{"formula": "Zn2SSe", "sg": "P3m1", "case": "external pressure of 2 GPa", "xc": "DFT-PBEsol", "remark": "without LO-TO splitting", "highest optical phonon frequency at Γ [cm^-1]": 317}
{"formula": "YPtAl", "sg": "P-62m", "xc": "DFT-PBEsol", "remark": "without LO-TO splitting", "highest optical phonon frequency at Γ [cm^-1]": 310}
{"formula": "calcium indate (CaIn2O4)", "sg": "Fd-3m", "case": "in the unit cell of CaY2O4", "xc": "r2SCAN+D3(BJ)", "remark": "without LO-TO splitting", "highest optical phonon frequency at Γ [cm^-1]": 531}
{"formula": "MoB3", "sg": "R-3m", "xc": "MACE-MPA-0 (machine-learned potential)", "remark": "without LO-TO splitting", "highest optical phonon frequency at Γ [cm^-1]": 905}
{"formula": "Mo2AlC", "sg": "P63/mmc", "case": "in the unit cell of Ta2AlC", "xc": "PET-OMat-S (machine-learned potential)", "remark": "without LO-TO splitting", "highest optical phonon frequency at Γ [cm^-1]": 524}
{"formula": "Mn2CoAl", "sg": "F-43m", "case": "biaxially strained by -1.5% in the (110) plane", "xc": "PET-OMat-S+D3(BJ) (machine-learned potential)", "remark": "without LO-TO splitting", "highest optical phonon frequency at Γ [cm^-1]": 402}
{"formula": "MgPt5", "sg": "Cmmm", "case": "ε_[100] = +1.5%, uniaxial", "xc": "PET-OMAD-S (machine-learned potential)", "remark": "without LO-TO splitting", "highest optical phonon frequency at Γ [cm^-1]": 292}
{"formula": "Y2Se2Te", "sg": "Immm", "xc": "DFT-PBEsol", "remark": "without LO-TO splitting", "highest optical phonon frequency at Γ [cm^-1]": 198}
{"formula": "Cs2MgH4", "sg": "I4/mmm", "case": "ε_[100] = +1.6%, uniaxial", "xc": "AM05", "remark": "without LO-TO splitting", "highest optical phonon frequency at Γ [cm^-1]": 991}
{"formula": "AlGeO3", "sg": "P-31m", "xc": "DFT-r2SCAN", "remark": "without LO-TO splitting", "highest optical phonon frequency at Γ [cm^-1]": 821}
{"formula": "hexagonal molybdenum phosphide", "case": "under +1.5% shear between [11-20] and [1-100]", "xc": "DFT-r2SCAN", "remark": "without LO-TO splitting", "highest optical phonon frequency at Γ [cm^-1]": 410, "measured": "unstrained MoP (P-6m2): highest zone-centre phonon 409 cm⁻¹ (single crystal, Raman at room temperature)"}
{"formula": "Mg2PSb3", "sg": "Cmc21", "xc": "MACE-MPA-0 (machine-learned potential)", "remark": "without LO-TO splitting", "highest optical phonon frequency at Γ [cm^-1]": 319}